DFT results

| Formula | Space group | Case | Method | V/N [A^3/atom] | measured |
|---|---|---|---|---|---|
| SrZrPd2 | P4/mmm | -0.5% biaxial strain in the (001) plane | hybrid DFT (HSE06) | 22 | - |
| 2H-tantalum disulfide | - | -1.5% strain applied along the [11̄00] axis | rev-vdW-DF2 | 19 | unstrained TaS2 (P63/mmc): volume = 19.18 Å³/atom (diffraction) |
| Sb2Se2Te | R3m | -3% uniaxial strain along [0001] | r2SCAN+D3(BJ) | 28 | unstrained Sb2Se2Te (R3m): volume = 28.79 Å³/atom (diffraction) |
| W3Fe5 | P4/mmm | - | DFT (PBEsol) | 13 | - |